First-principles data

DFT (r2SCAN) run on KRh2B2H [P4/mmm, tetragonal] finished: cell volume per atom = 15.1 A^3/atom
DFT (r2SCAN) run on TlBi4O4Cl7 [C2221] finished: cell volume per atom = 21.7 A^3/atom
DFT (r2SCAN) run on yttrium cobalt boride YCo3B2 [P6/mmm, hexagonal] finished: cell volume per atom = 10.7 A^3/atom; vs measured: volume = 11.11 Å³/atom (diffraction)
DFT (r2SCAN) run on LaB3O6 [Pca21] finished: cell volume per atom = 8.9 A^3/atom; vs measured: LaB3O6 (C2/c): volume = 10.60 Å³/atom (diffraction)
DFT (r2SCAN) run on PdPt3Ga2Al2 intermetallic [P21, monoclinic] finished: cell volume per atom = 14.6 A^3/atom
DFT (PBEsol) run on PrNiGe [P4/nmm] finished: cell volume per atom = 19.6 A^3/atom
DFT (r2SCAN) run on lithium scandium ruthenium antimonide LiScRu4Sb2 [R-3m, rhombohedral] finished: cell volume per atom = 15.2 A^3/atom
DFT (r2SCAN) run on CuIn intermetallic [C2/m, monoclinic] finished: cell volume per atom = 17.3 A^3/atom
r²SCAN+U run on barium manganese iron oxide Ba2MnFeO6 [Fm-3m, cubic] finished: cell volume per atom = 12.5 A^3/atom
r²SCAN+rVV10 run on InMo3Se3 [P63/m] finished: cell volume per atom = 21.9 A^3/atom
DFT (r2SCAN) run on DyMo2Ga4 intermetallic [I4/mmm, tetragonal] finished: cell volume per atom = 16.7 A^3/atom
DFT (r2SCAN) run on tantalum niobium arsenide Ta3Nb2As4 [Cm, monoclinic] finished: cell volume per atom = 18.7 A^3/atom
DFT (r2SCAN) run on ThHf2Bi intermetallic [Cmcm, orthorhombic] finished: cell volume per atom = 26.9 A^3/atom
DFT (r2SCAN) run on Nb5GaSn2 [I4/mcm] finished: cell volume per atom = 18.4 A^3/atom; vs measured: volume = 18.13 Å³/atom (diffraction)
r²SCAN+rVV10 run on rubidium germanium iodide [Cc, monoclinic] finished: cell volume per atom = 41.0 A^3/atom; vs measured: RbGeI3 (Pm-3m): volume = 43.07 Å³/atom (diffraction)
r²SCAN+rVV10 run on indium actinium iodide InAcI [R-3m, rhombohedral] finished: cell volume per atom = 39.1 A^3/atom
DFT (r2SCAN) run on CsScMo2O8 [P-3m1] finished: cell volume per atom = 19.9 A^3/atom
DFT (PBEsol) run on FeCo2Sn2S2 [C2/m] finished: cell volume per atom = 14.9 A^3/atom
DFT (r2SCAN) run on Ba(BrO3)Br [Cmc21, orthorhombic] finished: cell volume per atom = 23.3 A^3/atom
DFT (r2SCAN) run on YNiAl intermetallic [P-62m, hexagonal] finished: cell volume per atom = 18.1 A^3/atom
r²SCAN+rVV10 run on ReTeSe [F-43m, cubic] finished: cell volume per atom = 22.3 A^3/atom
DFT (r2SCAN) run on barium rhodium boride BaRh2B2 [I4/mmm, tetragonal] finished: cell volume per atom = 17.5 A^3/atom; vs measured: volume = 17.24 Å³/atom (diffraction)
DFT (r2SCAN) run on yttrium iridium boride YIr4B4 [P42/n, tetragonal] finished: cell volume per atom = 12.7 A^3/atom
DFT (r2SCAN) run on TmYBC2 [I4mm, tetragonal] finished: cell volume per atom = 14.1 A^3/atom
DFT (r2SCAN) run on MgMnAu5Zn3 [P63mc] finished: cell volume per atom = 16.8 A^3/atom
r²SCAN+rVV10 run on barium strontium molybdenum oxide Ba2Sr2Mo3O10 [I4/mmm, tetragonal] finished: cell volume per atom = 13.6 A^3/atom
r²SCAN+rVV10 run on TlPb2Cl2F5 [R3m, rhombohedral] finished: cell volume per atom = 17.6 A^3/atom
DFT (r2SCAN) run on IrB3S3 [R3m, rhombohedral] finished: cell volume per atom = 12.2 A^3/atom
DFT (PBEsol) run on Cu3Au-type La3In [Pm-3m, cubic] finished: cell volume per atom = 30.6 A^3/atom; vs measured: volume = 32.88 Å³/atom (diffraction)
r²SCAN+U run on LiCrGeO4 [P2/m, monoclinic] finished: cell volume per atom = 8.9 A^3/atom
r²SCAN+rVV10 run on rock-salt ThN [Fm-3m] finished: cell volume per atom = 17.1 A^3/atom; vs measured: volume = 17.07 Å³/atom (diffraction)
DFT (r2SCAN) run on RbTl(BF4)2 [R-3m] finished: cell volume per atom = 15.6 A^3/atom